DFT results

HfMoS₄ (Pm, no. 6); PBE+D3(BJ); lattice parameter a: 5.825 Å; unit-cell parameter b: 3.295 Å; length of lattice vector c: 6.158 Å; volumetric mass density: 5.947 g cm⁻³; average nearest-neighbor distance: 2.442 Å; angle β between the conventional lattice vectors a and c: 108.0 deg
Fe₂Ga₃Al₃ (P2/m, no. 10), In replacing Ga (InGa) (site 2 of 3), 1 of 12 replaced; PBE; lattice parameter a: 6.297 Å; unit-cell parameter b: 6.461 Å; length of lattice vector c: 6.360 Å; average bond length at the dopant site (2 nearest neighbors): 2.511 Å; relative variation of the volume per atom: 1.198 %
TlGaTe₂ (I4/mcm, no. 140); PBEsol; lattice parameter a: 8.348 Å; length of lattice vector c: 6.766 Å; volumetric mass density: 7.457 g cm⁻³; average nearest-neighbor distance: 2.838 Å; mean nearest-neighbour (NN) distance of thallium for a coordination number of 10: 3.492 Å [lab value: a = 8.43, c = 6.858 Å (TlSe type, 298 K, X-ray powder diffraction)]
GaHg (P213); PBE; lattice parameter a: 5.709 Å; volumetric mass density: 9.652 g cm⁻³; average nearest-neighbor distance: 2.975 Å; minimum interatomic distance: 2.975 Å
LaIrSi3 (I4mm); PBEsol; lattice parameter a: 4.256 Å; length of lattice vector c: 9.812 Å [lab value: a = 4.278, c = 9.83 Å (diffraction)]
Sn₃Bi₂ (P-3m1, no. 164); PBE; lattice parameter a: 5.301 Å; length of lattice vector c: 6.981 Å; volumetric mass density: 7.567 g cm⁻³; average nearest-neighbor distance: 3.219 Å; minimum interatomic distance: 3.174 Å
rock-salt ScN (Fm-3m), C substituting for N, 1 in 16; PBEsol; lattice parameter a: 4.483 Å; average bond length at the dopant site (6 nearest neighbors): 2.258 Å; relative variation of the volume per atom: 0.716 %
SbGaSe₂Te (R3m, no. 160); PBE+D3(BJ); lattice parameter a: 3.929 Å; length of lattice vector c: 28.07 Å; volumetric mass density: 6.335 g cm⁻³; average nearest-neighbor distance: 2.758 Å; average interlayer spacing: 9.355 Å
HgZn₂S₂Se (P3m1, no. 156), Al replacing Hg (AlHg) (next to 1 S and 3 Se), Al doping level: 16.7%; PBE; lattice parameter a: 3.996 Å; length of lattice vector c: 20.19 Å; average bond length at the dopant site (4 nearest neighbors): 2.393 Å; relative variation of the volume per atom: -0.524 %
L21 TiCo₂Sn, Al replacing Sn (AlSn), 1 of 8 replaced; r2SCAN; lattice parameter a: 6.030 Å; average bond length at the dopant site (8 nearest neighbors): 2.541 Å; relative variation of the volume per atom: -1.449 %
BaCd₂P₂ (P-3m1, no. 164); r2SCAN; lattice parameter a: 4.426 Å; length of lattice vector c: 7.601 Å; volumetric mass density: 5.461 g cm⁻³; average nearest-neighbor distance: 2.789 Å; minimum interatomic distance: 2.670 Å [lab value: a = 4.402 Å (powder, Guinier X-ray diffraction)]
InGaAsBi (R3m); PBEsol; lattice parameter a: 4.392 Å; length of lattice vector c: 21.48 Å; volumetric mass density: 6.503 g cm⁻³; average nearest-neighbor distance: 2.573 Å; mean nearest-neighbour (NN) distance of bismuth for a coordination number of 4: 2.760 Å
MoSSe (P-6m2), Nb substituting for Mo (next to 6 S), 1 in 8; r2SCAN+D3(BJ); lattice parameter a: 3.261 Å; length of lattice vector c: 12.51 Å; average bond length at the dopant site (6 nearest neighbors): 2.451 Å; relative variation of the volume per atom: 0.406 %
Hf₂Zr₂WC₅ (R-3m, no. 166); PBEsol; lattice parameter a: 3.230 Å; length of lattice vector c: 39.66 Å
HfZrO4 (P21/m); PBEsol; lattice parameter a: 6.277 Å; unit-cell parameter b: 3.576 Å; length of lattice vector c: 6.278 Å
ZrSi2 (Cmcm), Ge substituting for Si (next to 4 Si and 4 Zr), 5% Ge; r2SCAN; lattice parameter a: 3.694 Å; unit-cell parameter b: 14.89 Å; length of lattice vector c: 3.671 Å; average bond length at the dopant site (8 nearest neighbors): 2.742 Å; relative variation of the volume per atom: 0.458 %
In₂Ga₂As₃Sb (R3m, no. 160); PBEsol; lattice parameter a: 4.240 Å; length of lattice vector c: 41.53 Å
SnPt₃S₆Se₂ (P3m1, no. 156); PBE+D3(BJ); lattice parameter a: 3.648 Å; length of lattice vector c: 20.06 Å
WMoSe₂S₂ (P-6m2, no. 187); rev-vdW-DF2; lattice parameter a: 3.232 Å; length of lattice vector c: 12.74 Å
rutile VO₂ (P4₂/mnm, no. 136), Bi replacing vanadium (Bi_V), 1 of 8 replaced; r2SCAN; lattice parameter a: 4.599 Å; length of lattice vector c: 2.966 Å; average bond length at the dopant site (6 nearest neighbors): 2.232 Å; relative variation of the volume per atom: 7.116 %
CoCl₂, 2D sheet; PBEsol; lattice parameter a: 3.431 Å; thickness d from the bottommost to the topmost atom: 2.669 Å
zinc-blende GaN (F-43m, no. 216); PBEsol; lattice parameter a: 4.498 Å; volumetric mass density: 6.111 g cm⁻³; average nearest-neighbor distance: 1.948 Å; mean nearest-neighbour (NN) distance of nitrogen for a coordination number of 4: 1.948 Å [lab value: a = 4.511 Å (cubic (c-GaN), 300 K), density = 6.095 g/cm³ (zincblende)]
KNi₂Se₂ (I4/mmm, no. 139); r2SCAN; lattice parameter a: 3.914 Å; length of lattice vector c: 13.02 Å; volumetric mass density: 5.236 g cm⁻³; average nearest-neighbor distance: 2.562 Å; minimum interatomic distance: 2.358 Å [lab value: a = 3.909, c = 13.412 Å (300 K, diffraction)]
Cd₄HgTe₅ (R3m, no. 160); PBEsol; lattice parameter a: 4.598 Å; length of lattice vector c: 56.20 Å; volumetric mass density: 6.236 g cm⁻³; average nearest-neighbor distance: 2.813 Å; minimum interatomic distance: 2.811 Å